Relaxed structures from a DFT study of Ir on Y's site in Y2O3 (Ia-3)

They can include metastable forms and reference structures, such as a clean host or a free molecule. Learned potentials proposed many of the starting structures, and made any amorphous part.

A periodic cell (IrO48Y31, charge -4), relaxed in r2SCAN with forces of up to 0.26 eV/Å left:
80
Lattice="0 0 -10.6087 0 10.6087 0 10.6087 0 0" pbc="T T T"
Y 5.322 0.007 -10.605
Y 10.592 5.278 -10.599
Y 7.953 7.595 -10.595
Y 2.602 8.325 -10.57
Y 2.535 2.972 -10.495
Ir 0.334 1.32 -10.332
O 3.889 1.404 -9.56
O 6.814 3.889 -9.581
O 1.471 6.683 -9.601
O 8.864 9.048 -9.329
O 6.322 6.748 -9.222
O 4.329 9.14 -9.224
O 6.667 1.009 -9.108
O 1.049 4.059 -9.084
O 3.95 4.278 -9.068
O 9.203 6.263 -9.134
O 9.345 1.544 -9.048
O 1.519 9.313 -8.871
Y 5.337 2.628 -8.321
Y 10.561 7.984 -8.323
Y 2.927 0.044 -8.025
Y 7.62 5.256 -7.971
Y 2.316 5.377 -7.953
Y 8.293 10.578 -7.949
Y 0.099 2.595 -7.7
Y 5.319 7.976 -7.624
O 9.233 4.243 -6.795
O 3.964 6.377 -6.773
O 6.67 9.551 -6.764
O 1.402 1.032 -6.714
O 4.271 1.518 -6.675
O 6.36 3.794 -6.664
O 1.028 6.791 -6.683
O 9.573 9.102 -6.615
O 3.81 9.236 -6.358
O 9.128 1.365 -6.271
O 1.551 3.934 -6.315
O 6.809 6.659 -6.348
Y 10.591 0.009 -5.269
Y 2.647 2.289 -5.279
Y 8.003 2.977 -5.278
Y 0.012 5.267 -5.324
Y 5.311 5.291 -5.297
Y 2.638 7.616 -5.329
Y 7.962 8.287 -5.298
Y 5.276 10.604 -5.327
O 6.748 1.373 -4.302
O 9.113 6.655 -4.304
O 1.464 9.201 -4.346
O 3.815 3.929 -4.247
O 6.308 9.074 -3.954
O 1.056 1.471 -3.929
O 9.591 3.833 -3.923
O 4.261 6.799 -3.922
O 3.93 1.011 -3.823
O 6.675 4.249 -3.806
O 1.394 6.315 -3.847
O 9.203 9.518 -3.796
Y 5.278 2.631 -2.98
Y 0.015 7.932 -3
Y 8.304 5.306 -2.664
Y 7.576 10.603 -2.681
Y 3.004 5.318 -2.609
Y 2.318 10.51 -2.648
Y 5.301 7.949 -2.282
Y 0.063 2.617 -2.239
O 9.023 1.29 -1.879
O 1.284 8.848 -1.558
O 1.402 4.344 -1.465
O 6.658 6.319 -1.513
O 3.995 9.566 -1.496
O 6.29 1.47 -1.39
O 4.271 3.822 -1.388
O 9.54 6.817 -1.397
O 1.792 1.383 -1.231
O 9.033 4.03 -1.061
O 6.811 9.206 -1.061
O 3.838 6.68 -1.004
Y 8.077 2.263 -0.081
Y 5.303 5.256 -0.003

A periodic cell (IrO48Y31, charge -3, atomic moments summing to 1 μB), relaxed in r2SCAN with forces of up to 0.17 eV/Å left:
80
Lattice="0 0 -10.6087 0 10.6087 0 10.6087 0 0" pbc="T T T"
Y 10.602 5.311 -10.601
Y 7.952 7.605 -10.592
Y 2.61 8.319 -10.576
Y 5.32 10.601 -10.606
Y 2.584 2.987 -10.495
Ir 0.39 1.192 -10.286
O 3.892 1.4 -9.561
O 6.803 3.896 -9.589
O 1.482 6.673 -9.593
O 8.882 9.075 -9.345
O 6.323 6.753 -9.224
O 4.328 9.139 -9.224
O 6.694 1.03 -9.126
O 9.416 1.607 -9.128
O 1.034 4.003 -9.117
O 3.938 4.269 -9.073
O 9.208 6.277 -9.133
O 1.52 9.321 -8.888
Y 5.334 2.632 -8.315
Y 10.564 7.99 -8.32
Y 2.937 0.036 -8.013
Y 7.62 5.266 -7.972
Y 2.302 5.362 -7.952
Y 8.303 10.594 -7.964
Y 0.094 2.624 -7.633
Y 5.319 7.975 -7.621
O 9.235 4.25 -6.787
O 3.952 6.366 -6.783
O 6.686 9.569 -6.786
O 1.403 1.037 -6.709
O 4.274 1.517 -6.674
O 6.362 3.798 -6.669
O 1.026 6.789 -6.681
O 9.576 9.116 -6.623
O 6.807 6.666 -6.352
O 3.814 9.231 -6.355
O 9.142 1.384 -6.307
O 1.534 3.931 -6.313
Y 10.593 0.005 -5.273
Y 2.655 2.288 -5.276
Y 7.99 2.984 -5.281
Y 0.004 5.286 -5.314
Y 5.31 5.296 -5.3
Y 2.641 7.612 -5.328
Y 7.963 8.291 -5.305
Y 5.282 10.602 -5.33
O 6.755 1.374 -4.304
O 9.103 6.656 -4.29
O 1.471 9.208 -4.336
O 3.813 3.928 -4.246
O 6.31 9.073 -3.962
O 1.057 1.472 -3.911
O 9.592 3.826 -3.916
O 4.256 6.792 -3.924
O 3.928 1.012 -3.822
O 6.68 4.25 -3.805
O 1.385 6.317 -3.831
O 9.206 9.529 -3.8
Y 5.278 2.635 -2.99
Y 0.011 7.94 -2.993
Y 8.304 5.304 -2.651
Y 2.317 10.503 -2.654
Y 7.573 10.597 -2.687
Y 2.997 5.31 -2.614
Y 0.026 2.621 -2.273
Y 5.301 7.943 -2.291
O 9.008 1.299 -1.855
O 1.398 4.291 -1.453
O 6.661 6.316 -1.508
O 1.267 8.873 -1.541
O 3.99 9.565 -1.498
O 6.276 1.472 -1.392
O 4.261 3.81 -1.377
O 9.542 6.812 -1.392
O 1.734 1.345 -1.167
O 6.808 9.207 -1.066
O 9.073 3.999 -1.039
O 3.83 6.675 -1.014
Y 7.995 2.276 -0.101
Y 5.298 5.271 -0.004

A periodic cell (IrO48Y31, charge -2), relaxed in r2SCAN:
80
Lattice="0 0 -10.6087 0 10.6087 0 10.6087 0 0" pbc="T T T"
Y 7.951 2.318 -10.595
Y 2.61 2.949 -10.591
O 3.805 1.385 -9.557
O 6.736 3.942 -9.585
O 1.491 6.684 -9.57
O 9.134 9.33 -9.605
O 1.046 3.837 -9.217
O 6.372 6.815 -9.243
O 4.278 9.13 -9.213
O 1.373 9.61 -9.222
O 6.602 0.999 -9.118
O 3.903 4.256 -9.117
O 9.233 6.379 -9.131
O 9.043 2.075 -8.829
Y 0.001 8.043 -8.378
Y 5.297 2.648 -8.307
Y 2.962 0.01 -7.995
Y 8.35 0.123 -8.012
Y 2.3 5.321 -7.958
Y 7.625 5.274 -7.978
Y 0.001 2.679 -7.585
Y 5.328 7.981 -7.623
O 1.387 1.047 -6.784
O 3.94 6.352 -6.814
O 6.706 9.6 -6.811
O 4.251 1.5 -6.675
O 6.344 3.811 -6.683
O 9.224 4.311 -6.742
O 1.031 6.827 -6.719
O 9.57 9.142 -6.727
O 6.803 6.68 -6.365
O 3.819 9.231 -6.365
O 1.521 3.951 -6.321
O 9.141 1.382 -6.223
Y 5.303 -0.001 -5.307
Y 10.607 0 -5.307
Y 2.639 2.285 -5.271
Y 7.968 2.998 -5.289
Y 5.303 5.303 -5.307
Y 10.607 5.304 -5.308
Y 2.64 7.611 -5.323
Y 7.968 8.323 -5.343
O 1.465 9.226 -4.391
O 9.085 6.657 -4.292
O 6.787 1.376 -4.249
O 3.802 3.928 -4.249
O 1.037 1.466 -3.886
O 9.576 3.783 -3.894
O 1.382 6.297 -3.872
O 4.263 6.797 -3.931
O 6.356 9.108 -3.939
O 3.9 1.009 -3.803
O 6.667 4.257 -3.8
O 9.22 9.56 -3.83
Y 5.279 2.628 -2.991
Y 10.606 7.928 -3.027
Y 8.306 5.287 -2.655
Y 2.981 5.335 -2.635
Y 2.257 10.484 -2.602
Y 7.644 10.598 -2.619
Y 5.308 7.96 -2.307
Y 10.605 2.565 -2.236
O 1.562 8.534 -1.783
O 1.373 4.228 -1.483
O 6.703 6.352 -1.497
O 4.004 9.609 -1.495
O 9.233 0.999 -1.392
O 6.329 1.477 -1.401
O 4.233 3.792 -1.371
O 9.56 6.771 -1.397
O 6.801 9.222 -1.057
O 1.472 1.278 -1.008
O 9.116 3.924 -1.043
O 3.87 6.666 -1.028
Y 5.303 0 -0.003
Ir 10.606 -0.001 -0.003
Y -0.001 5.305 -0.003
Y 5.303 5.304 -0.004
Y 7.996 7.659 -0.022
Y 2.655 8.29 -0.019

A periodic cell (IrO96Y63, charge -4), relaxed in r2SCAN with forces of up to 0.14 eV/Å left:
160
Lattice="-10.6087 -10.6087 0 -10.6087 0 -10.6087 0 -10.6087 -10.6087" pbc="T T T"
O -12.36 -12.194 -19.927
O -14.896 -14.445 -19.828
O -17.271 -16.914 -19.672
Y -13.606 -15.923 -18.564
Y -12.913 -10.635 -18.571
Y -10.511 -7.994 -18.322
Y -15.876 -13.243 -18.211
O -17.24 -14.822 -17.358
O -14.538 -11.649 -17.357
O -16.954 -19.681 -17.282
O -14.854 -17.389 -17.257
O -9.196 -9.55 -17.314
O -11.617 -12.112 -17.213
O -19.671 -17.251 -16.922
O -14.386 -14.525 -16.942
O -12.069 -9.238 -16.885
Y -13.236 -18.212 -15.861
Y -15.888 -15.892 -15.885
Y -18.565 -13.594 -15.905
Y -13.239 -12.895 -15.893
Y -15.908 -10.599 -15.906
Y -10.595 -10.592 -15.91
Y -7.949 -8.275 -15.902
O -14.47 -19.831 -14.919
O -12.072 -14.506 -14.873
O -9.087 -11.984 -14.853
O -14.421 -9.223 -14.873
O -17.386 -17.258 -14.85
O -11.63 -17.357 -14.525
O -19.837 -14.9 -14.451
O -16.949 -14.392 -14.508
O -14.861 -12.09 -14.514
O -9.548 -9.103 -14.503
O -11.649 -6.806 -14.545
O -14.525 -16.946 -14.391
O -9.219 -14.855 -14.434
O -11.973 -11.636 -14.38
O -6.689 -9.56 -14.42
Y -15.915 -18.569 -13.604
Y -10.589 -13.249 -13.605
Y -12.895 -15.885 -13.254
Y -13.601 -10.592 -13.259
Y -8.293 -10.601 -13.26
Y -3.035 -10.607 -13.301
Y -12.938 -5.313 -13.288
Y -18.218 -15.874 -13.241
Y -5.314 -13.271 -12.937
Y -15.905 -13.241 -12.88
Y -10.606 -7.952 -12.925
Y -10.545 -18.585 -12.849
O -12.216 -19.891 -12.5
O -19.92 -12.4 -12.183
O -9.216 -16.836 -12.058
O -14.522 -14.847 -12.095
O -6.683 -11.655 -12.117
O -17.217 -11.632 -12.102
O -11.976 -9.559 -12.102
O -9.223 -6.362 -12.125
O -11.649 -14.343 -11.981
O -9.561 -12.077 -11.984
O -14.84 -9.082 -12.002
O -4.357 -9.147 -11.993
O -6.352 -6.787 -11.992
O -11.683 -3.842 -12.019
O -6.804 -14.514 -11.652
O -3.83 -12.017 -11.685
O -12.114 -6.697 -11.687
O -12.167 -17.146 -11.632
O -17.369 -14.54 -11.621
O -14.382 -11.958 -11.644
O -9.111 -9.224 -11.649
Y -2.544 -8.323 -10.698
Y -15.89 -15.923 -10.614
Y -10.618 -15.897 -10.588
Y -5.329 -15.931 -10.613
Y -13.258 -13.585 -10.604
Y -18.609 -12.91 -10.573
Y -7.953 -12.889 -10.61
Y -15.922 -10.568 -10.615
Y -10.604 -10.591 -10.611
Y -5.28 -10.622 -10.61
Y -13.258 -8.29 -10.613
Y -7.949 -7.61 -10.615
Y -10.616 -5.311 -10.636
Y -13.272 -3.015 -10.603
Y -8.08 -18.228 -10.494
Ir -10.253 -19.867 -10.328
O -9.11 -14.433 -9.552
O -12.098 -11.955 -9.572
O -17.308 -9.172 -9.558
O -6.814 -9.238 -9.579
O -14.415 -6.684 -9.569
O -3.805 -6.7 -9.584
O -9.128 -4.017 -9.612
O -14.875 -14.425 -9.239
O -6.354 -12.111 -9.216
O -16.876 -12.042 -9.248
O -11.644 -9.1 -9.235
O -9.569 -6.836 -9.245
O -12 -4.387 -9.161
O -9.571 -17.108 -9.086
O -12.004 -14.811 -9.091
O -9.233 -11.604 -9.119
O -3.973 -9.608 -9.115
O -14.501 -9.538 -9.115
O -1.271 -9.042 -9.068
O -6.681 -6.356 -9.126
O -9.067 -1.358 -8.854
Y -10.609 -13.227 -8.302
Y -5.279 -7.977 -8.339
Y -15.907 -7.941 -8.289
Y -10.658 -2.648 -8.313
Y -12.92 -10.592 -7.96
Y -7.606 -10.6 -7.954
Y -18.313 -10.544 -8.05
Y -8.321 -5.311 -7.98
Y -2.992 -5.323 -7.976
Y -8.272 -15.827 -7.932
Y -10.61 -7.954 -7.607
Y -5.328 -2.624 -7.64
O -14.54 -11.645 -6.823
O -9.243 -9.573 -6.814
O -11.985 -6.352 -6.782
O -1.38 -6.341 -6.815
O -6.697 -4.26 -6.831
O -9.567 -14.378 -6.678
O -11.679 -12.089 -6.696
O -6.345 -9.115 -6.697
O -4.264 -6.812 -6.704
O -9.579 -3.853 -6.691
O -12.12 -9.214 -6.356
O -9.115 -6.699 -6.357
O -3.834 -3.937 -6.37
O -6.807 -1.365 -6.37
O -6.79 -11.974 -6.345
Y -7.97 -2.984 -5.351
Y -10.61 -15.93 -5.339
Y -13.282 -12.929 -5.327
Y -15.95 -10.604 -5.346
Y -10.64 -10.596 -5.281
Y -7.971 -8.328 -5.299
Y -2.629 -7.621 -5.335
Y -10.596 -5.307 -5.294
Y -5.322 -5.317 -5.334
O -9.171 -12.002 -4.374
O -6.818 -6.692 -4.276
O -1.529 -3.963 -4.307
O -9.57 -9.131 -3.967
O -6.355 -3.817 -3.958
O -4.311 -1.522 -3.983
O -12.026 -11.691 -3.839
O -6.677 -9.584 -3.836
O -3.946 -6.352 -3.841
Y -10.61 -13.28 -3.011
Y -5.335 -7.955 -2.993
Y -8.297 -10.704 -2.649
Y -7.609 -5.306 -2.638
O -3.963 -4.294 -1.527
O -6.329 -6.771 -1.394
O -8.804 -9.198 -1.249

A periodic cell (IrO96Y63, charge -3, atomic moments summing to 1 μB), relaxed in r2SCAN:
160
Lattice="-10.6087 -10.6087 0 -10.6087 0 -10.6087 0 -10.6087 -10.6087" pbc="T T T"
O -12.34 -12.163 -19.942
O -14.894 -14.445 -19.829
O -17.279 -16.928 -19.677
Y -13.602 -15.92 -18.562
Y -12.911 -10.623 -18.579
Y -10.515 -7.972 -18.259
Y -15.878 -13.246 -18.211
O -17.25 -14.834 -17.369
O -14.527 -11.636 -17.375
O -16.951 -19.688 -17.278
O -14.854 -17.391 -17.257
O -9.195 -9.549 -17.317
O -11.62 -12.099 -17.223
O -19.684 -17.261 -16.925
O -14.39 -14.521 -16.943
O -12.06 -9.223 -16.921
Y -13.244 -18.216 -15.866
Y -15.89 -15.892 -15.886
Y -18.561 -13.597 -15.905
Y -13.238 -12.894 -15.899
Y -15.903 -10.599 -15.906
Y -10.594 -10.596 -15.908
Y -7.945 -8.283 -15.895
O -14.471 -19.833 -14.913
O -17.389 -17.261 -14.852
O -12.083 -14.512 -14.864
O -9.094 -11.986 -14.853
O -14.413 -9.224 -14.871
O -11.628 -17.366 -14.518
O -16.948 -14.394 -14.511
O -14.858 -12.091 -14.52
O -9.551 -9.107 -14.504
O -11.649 -6.806 -14.541
O -14.522 -16.947 -14.389
O -19.836 -14.891 -14.442
O -9.225 -14.864 -14.419
O -11.973 -11.636 -14.387
O -6.692 -9.563 -14.417
Y -15.922 -18.566 -13.607
Y -10.594 -13.249 -13.603
Y -13.598 -10.595 -13.256
Y -8.296 -10.604 -13.256
Y -3.039 -10.614 -13.3
Y -12.934 -5.311 -13.276
Y -18.218 -15.878 -13.24
Y -12.894 -15.891 -13.244
Y -10.586 -18.583 -12.881
Y -5.315 -13.277 -12.932
Y -15.902 -13.243 -12.885
Y -10.604 -7.954 -12.918
O -12.232 -19.886 -12.474
O -19.936 -12.358 -12.159
O -14.519 -14.853 -12.09
O -6.686 -11.66 -12.108
O -17.219 -11.629 -12.102
O -11.974 -9.562 -12.096
O -9.222 -6.36 -12.117
O -9.22 -16.898 -12.049
O -11.646 -14.36 -11.978
O -9.563 -12.086 -11.979
O -14.838 -9.088 -11.997
O -4.369 -9.144 -11.99
O -6.35 -6.785 -11.988
O -11.679 -3.837 -12.009
O -3.833 -12.013 -11.679
O -12.111 -6.696 -11.677
O -12.134 -17.184 -11.618
O -17.37 -14.536 -11.627
O -6.809 -14.527 -11.648
O -14.381 -11.966 -11.644
O -9.109 -9.228 -11.643
Y -2.624 -8.316 -10.712
Y -15.901 -15.915 -10.609
Y -10.609 -15.884 -10.588
Y -13.258 -13.589 -10.598
Y -18.601 -12.913 -10.575
Y -7.954 -12.897 -10.604
Y -15.91 -10.579 -10.609
Y -10.604 -10.595 -10.604
Y -5.291 -10.628 -10.605
Y -13.254 -8.293 -10.606
Y -7.949 -7.611 -10.611
Y -10.614 -5.31 -10.625
Y -13.267 -3.005 -10.598
Y -8.029 -18.217 -10.496
Ir -10.211 -20.007 -10.289
O -12.097 -11.963 -9.563
O -17.313 -9.18 -9.558
O -6.808 -9.239 -9.568
O -14.415 -6.684 -9.563
O -3.81 -6.696 -9.588
O -9.124 -4.008 -9.604
O -9.11 -14.456 -9.549
O -14.87 -14.426 -9.232
O -6.353 -12.111 -9.213
O -16.877 -12.049 -9.242
O -11.642 -9.105 -9.227
O -9.567 -6.832 -9.236
O -11.998 -4.367 -9.152
O -9.572 -17.172 -9.116
O -11.996 -14.824 -9.092
O -9.23 -11.616 -9.112
O -3.944 -9.584 -9.132
O -14.501 -9.543 -9.108
O -1.196 -9.003 -9.143
O -6.68 -6.355 -9.117
O -9.075 -1.326 -8.882
Y -10.608 -13.232 -8.294
Y -5.285 -7.972 -8.329
Y -15.899 -7.948 -8.283
Y -10.651 -2.638 -8.316
Y -18.293 -10.56 -8.03
Y -12.917 -10.595 -7.952
Y -8.321 -5.308 -7.973
Y -2.99 -5.321 -7.971
Y -8.282 -15.844 -7.931
Y -7.607 -10.603 -7.946
Y -10.609 -7.954 -7.601
Y -5.323 -2.63 -7.632
O -14.537 -11.649 -6.814
O -9.239 -9.572 -6.801
O -11.985 -6.352 -6.777
O -1.372 -6.342 -6.808
O -6.694 -4.262 -6.82
O -9.565 -14.388 -6.675
O -11.671 -12.092 -6.686
O -6.344 -9.112 -6.689
O -4.259 -6.81 -6.701
O -9.58 -3.844 -6.685
O -3.827 -3.94 -6.364
O -6.808 -1.37 -6.364
O -6.782 -11.977 -6.341
O -12.116 -9.218 -6.346
O -9.114 -6.696 -6.347
Y -10.611 -15.919 -5.321
Y -13.278 -12.931 -5.318
Y -10.636 -10.599 -5.279
Y -7.967 -8.324 -5.292
Y -2.632 -7.618 -5.327
Y -10.6 -5.302 -5.296
Y -5.319 -5.315 -5.324
Y -7.968 -2.989 -5.341
Y -5.338 0 -5.339
O -9.155 -11.995 -4.356
O -6.812 -6.693 -4.263
O -1.522 -3.958 -4.293
O -4.309 -1.525 -3.974
O -9.566 -9.13 -3.941
O -6.36 -3.825 -3.946
O -12.021 -11.684 -3.829
O -6.673 -9.581 -3.827
O -3.941 -6.355 -3.834
Y -10.608 -13.273 -2.994
Y -5.324 -7.958 -2.988
Y -8.293 -10.707 -2.656
Y -7.617 -5.316 -2.634
O -3.961 -4.294 -1.517
O -6.344 -6.794 -1.375
O -8.877 -9.242 -1.179
Y -5.32 -5.321 0

A periodic cell (IrO48Y31, charge -3, net moment 1 μB), relaxed in HSE06:
80
Lattice="0 0 -10.6087 0 10.6087 0 10.6087 0 0" pbc="T T T"
Y 10.603 5.308 -10.6
Y 7.953 7.603 -10.585
Y 2.613 8.311 -10.575
Y 5.318 10.603 -10.604
Y 2.585 2.989 -10.503
Ir 0.384 1.22 -10.3
O 3.889 1.4 -9.555
O 6.797 3.897 -9.582
O 1.479 6.668 -9.592
O 8.879 9.06 -9.33
O 6.324 6.751 -9.219
O 4.335 9.14 -9.223
O 6.697 1.034 -9.132
O 9.428 1.601 -9.138
O 1.037 4 -9.119
O 3.935 4.265 -9.08
O 9.209 6.273 -9.133
O 1.536 9.307 -8.883
Y 5.33 2.63 -8.317
Y 10.57 7.99 -8.318
Y 2.941 0.027 -8.01
Y 7.616 5.27 -7.969
Y 2.297 5.355 -7.952
Y 8.305 10.589 -7.969
Y 0.089 2.627 -7.635
Y 5.319 7.975 -7.616
O 9.232 4.25 -6.783
O 3.949 6.366 -6.78
O 6.685 9.567 -6.779
O 1.404 1.041 -6.715
O 4.27 1.511 -6.675
O 6.361 3.804 -6.673
O 1.032 6.78 -6.678
O 9.575 9.12 -6.624
O 6.805 6.67 -6.35
O 3.821 9.226 -6.351
O 9.143 1.385 -6.312
O 1.525 3.926 -6.314
Y 10.596 0.006 -5.278
Y 2.651 2.284 -5.278
Y 7.988 2.987 -5.285
Y 0.002 5.287 -5.311
Y 5.31 5.298 -5.3
Y 2.642 7.607 -5.326
Y 7.964 8.297 -5.303
Y 5.282 10.603 -5.328
O 6.751 1.378 -4.303
O 9.106 6.661 -4.286
O 1.471 9.207 -4.338
O 3.816 3.925 -4.247
O 6.315 9.081 -3.957
O 1.056 1.468 -3.91
O 9.584 3.833 -3.919
O 4.256 6.788 -3.92
O 3.925 1.016 -3.827
O 6.682 4.249 -3.809
O 1.388 6.318 -3.833
O 9.208 9.531 -3.803
Y 5.276 2.635 -2.996
Y 0.015 7.941 -2.995
Y 7.573 10.604 -2.686
Y 2.999 5.308 -2.615
Y 8.307 5.307 -2.65
Y 2.315 10.505 -2.647
Y 0.015 2.621 -2.274
Y 5.304 7.945 -2.288
O 8.995 1.31 -1.855
O 1.284 8.861 -1.551
O 1.397 4.287 -1.454
O 6.664 6.32 -1.501
O 3.99 9.561 -1.492
O 6.269 1.472 -1.393
O 4.264 3.816 -1.381
O 9.541 6.809 -1.391
O 1.724 1.357 -1.163
O 6.807 9.208 -1.065
O 9.075 4 -1.041
O 3.838 6.671 -1.02
Y 7.992 2.28 -0.102
Y 5.299 5.273 -0.002

A periodic cell (IrO48Y31, charge -4), relaxed in HSE06 with forces of up to 0.14 eV/Å left:
80
Lattice="0 0 -10.6087 0 10.6087 0 10.6087 0 0" pbc="T T T"
Y 5.32 0.009 -10.604
Y 10.594 5.284 -10.597
Y 7.949 7.592 -10.586
Y 2.606 8.317 -10.571
Y 2.533 2.971 -10.496
Ir 0.332 1.346 -10.334
O 3.889 1.402 -9.555
O 6.805 3.891 -9.573
O 1.469 6.681 -9.6
O 8.863 9.034 -9.318
O 6.318 6.747 -9.216
O 4.336 9.141 -9.224
O 6.672 1.011 -9.117
O 9.354 1.563 -9.061
O 1.042 4.058 -9.087
O 3.945 4.272 -9.072
O 9.201 6.264 -9.134
O 1.54 9.29 -8.861
Y 5.334 2.623 -8.325
Y 10.568 7.983 -8.318
Y 2.93 0.037 -8.023
Y 7.615 5.26 -7.967
Y 2.306 5.369 -7.956
Y 8.302 10.58 -7.962
Y 0.097 2.601 -7.702
Y 5.316 7.978 -7.616
O 9.228 4.248 -6.789
O 3.957 6.376 -6.772
O 6.674 9.552 -6.763
O 1.402 1.035 -6.72
O 4.267 1.511 -6.677
O 6.357 3.8 -6.669
O 1.034 6.78 -6.679
O 9.571 9.108 -6.618
O 3.818 9.229 -6.35
O 9.133 1.367 -6.277
O 1.542 3.929 -6.313
O 6.805 6.665 -6.346
Y 10.595 0.011 -5.275
Y 2.642 2.283 -5.282
Y 8.002 2.98 -5.286
Y 0.009 5.266 -5.321
Y 5.309 5.292 -5.3
Y 2.639 7.61 -5.326
Y 7.964 8.293 -5.299
Y 5.278 10.605 -5.328
O 6.747 1.377 -4.303
O 9.113 6.659 -4.298
O 1.465 9.2 -4.346
O 3.817 3.923 -4.249
O 6.313 9.082 -3.952
O 1.056 1.464 -3.926
O 9.582 3.838 -3.925
O 4.261 6.792 -3.918
O 3.928 1.013 -3.831
O 6.678 4.249 -3.813
O 1.395 6.313 -3.847
O 9.206 9.519 -3.8
Y 5.277 2.631 -2.988
Y 0.021 7.93 -3.003
Y 7.576 0.001 -2.683
Y 8.305 5.304 -2.659
Y 3.007 5.312 -2.609
Y 2.317 10.514 -2.636
Y 5.303 7.948 -2.28
Y 0.055 2.613 -2.238
O 9.012 1.298 -1.874
O 1.301 8.832 -1.569
O 1.399 4.342 -1.463
O 6.66 6.323 -1.505
O 3.995 9.561 -1.491
O 6.285 1.468 -1.393
O 4.279 3.829 -1.393
O 9.536 6.817 -1.396
O 1.782 1.393 -1.222
O 9.04 4.032 -1.057
O 6.811 9.207 -1.063
O 3.845 6.675 -1.011
Y 8.073 2.272 -0.084
Y 5.301 5.257 0

A periodic cell (IrO48Y31, charge -3, net moment 1 μB), relaxed in DD-RSH-CAM:
80
Lattice="0 0 -10.6087 0 10.6087 0 10.6087 0 0" pbc="T T T"
Y 10.604 5.306 -10.601
Y 7.951 7.598 -10.581
Y 2.616 8.303 -10.572
Y 5.319 10.602 -10.603
Y 2.587 2.989 -10.511
Ir 0.369 1.228 -10.316
O 3.889 1.398 -9.552
O 6.786 3.897 -9.577
O 1.471 6.664 -9.588
O 8.866 9.037 -9.304
O 6.325 6.742 -9.214
O 4.34 9.145 -9.217
O 6.699 1.04 -9.139
O 9.427 1.607 -9.137
O 1.04 3.997 -9.121
O 3.929 4.26 -9.093
O 9.205 6.267 -9.141
O 1.558 9.279 -8.864
Y 5.325 2.629 -8.321
Y 10.572 7.986 -8.313
Y 2.949 0.018 -8.004
Y 2.293 5.349 -7.952
Y 7.611 5.272 -7.967
Y 8.306 10.589 -7.973
Y 0.083 2.629 -7.631
Y 5.323 7.974 -7.609
O 9.226 4.25 -6.776
O 3.945 6.367 -6.775
O 6.688 9.567 -6.77
O 1.405 1.043 -6.716
O 4.268 1.5 -6.678
O 6.362 3.81 -6.678
O 1.039 6.769 -6.678
O 9.573 9.13 -6.624
O 9.149 1.391 -6.312
O 1.513 3.92 -6.316
O 6.799 6.675 -6.349
O 3.834 9.219 -6.348
Y 10.598 0.006 -5.28
Y 2.65 2.279 -5.282
Y 7.986 2.993 -5.285
Y 0.001 5.289 -5.31
Y 5.31 5.298 -5.299
Y 2.644 7.603 -5.324
Y 7.966 8.304 -5.3
Y 5.283 10.603 -5.324
O 6.743 1.384 -4.302
O 9.116 6.668 -4.283
O 1.467 9.206 -4.338
O 3.821 3.921 -4.247
O 6.32 9.091 -3.951
O 1.057 1.461 -3.911
O 9.578 3.845 -3.921
O 4.257 6.782 -3.916
O 3.921 1.021 -3.834
O 6.686 4.25 -3.816
O 1.392 6.319 -3.841
O 9.209 9.533 -3.807
Y 5.277 2.637 -3.001
Y 0.021 7.941 -2.998
Y 7.57 0.001 -2.688
Y 3.005 5.309 -2.616
Y 8.311 5.312 -2.649
Y 2.315 10.508 -2.639
Y 0.007 2.625 -2.283
Y 5.306 7.947 -2.283
O 8.972 1.341 -1.871
O 1.309 8.843 -1.565
O 1.401 4.285 -1.451
O 6.668 6.324 -1.492
O 3.989 9.559 -1.481
O 6.264 1.466 -1.396
O 4.264 3.825 -1.388
O 9.541 6.806 -1.393
O 1.714 1.374 -1.173
O 6.805 9.207 -1.066
O 9.083 4.002 -1.046
O 3.848 6.671 -1.024
Y 7.988 2.286 -0.102
Y 5.299 5.274 -0.002

A periodic cell (IrO48Y31, charge -4), relaxed in DD-RSH-CAM:
80
Lattice="0 0 -10.6087 0 10.6087 0 10.6087 0 0" pbc="T T T"
Y 5.319 0.007 -10.603
Y 10.595 5.284 -10.597
Y 7.949 7.587 -10.585
Y 2.608 8.314 -10.568
Y 2.529 2.966 -10.5
Ir 0.329 1.355 -10.339
O 3.89 1.401 -9.55
O 6.794 3.889 -9.572
O 1.462 6.678 -9.601
O 8.853 9.021 -9.298
O 6.322 6.737 -9.212
O 4.34 9.147 -9.218
O 6.675 1.016 -9.125
O 9.349 1.573 -9.061
O 1.043 4.058 -9.083
O 3.938 4.265 -9.082
O 9.197 6.261 -9.143
O 1.561 9.262 -8.835
Y 5.331 2.623 -8.328
Y 10.568 7.98 -8.314
Y 2.937 0.03 -8.016
Y 7.613 5.258 -7.969
Y 2.303 5.366 -7.957
Y 8.303 10.585 -7.963
Y 0.092 2.602 -7.695
Y 5.321 7.979 -7.612
O 9.221 4.248 -6.778
O 3.953 6.378 -6.768
O 6.683 9.553 -6.757
O 1.407 1.039 -6.716
O 4.266 1.503 -6.679
O 6.36 3.807 -6.673
O 1.035 6.769 -6.684
O 9.571 9.117 -6.619
O 9.142 1.374 -6.278
O 1.533 3.922 -6.317
O 6.799 6.669 -6.349
O 3.833 9.223 -6.349
Y 10.598 0.01 -5.276
Y 2.643 2.28 -5.281
Y 8.002 2.983 -5.283
Y 0.009 5.266 -5.32
Y 5.309 5.293 -5.3
Y 2.638 7.609 -5.329
Y 7.967 8.297 -5.299
Y 5.281 10.605 -5.328
O 6.738 1.381 -4.3
O 9.12 6.664 -4.293
O 1.46 9.197 -4.344
O 3.824 3.921 -4.247
O 1.058 1.458 -3.926
O 9.58 3.849 -3.924
O 1.399 6.317 -3.857
O 4.257 6.787 -3.915
O 6.319 9.088 -3.948
O 3.925 1.015 -3.838
O 6.68 4.249 -3.821
O 9.204 9.519 -3.805
Y 5.278 2.632 -2.989
Y 0.024 7.929 -3.006
Y 7.572 0.004 -2.684
Y 8.307 5.305 -2.658
Y 3.007 5.314 -2.608
Y 2.318 10.515 -2.634
Y 5.303 7.951 -2.277
Y 0.05 2.613 -2.24
O 8.989 1.327 -1.888
O 1.321 8.821 -1.58
O 1.405 4.336 -1.455
O 6.663 6.328 -1.5
O 3.995 9.56 -1.483
O 6.279 1.459 -1.397
O 4.28 3.842 -1.402
O 9.534 6.813 -1.401
O 1.778 1.401 -1.237
O 9.045 4.033 -1.061
O 6.806 9.204 -1.065
O 3.852 6.68 -1.012
Y 8.067 2.277 -0.086
Y 5.299 5.258 -0.002
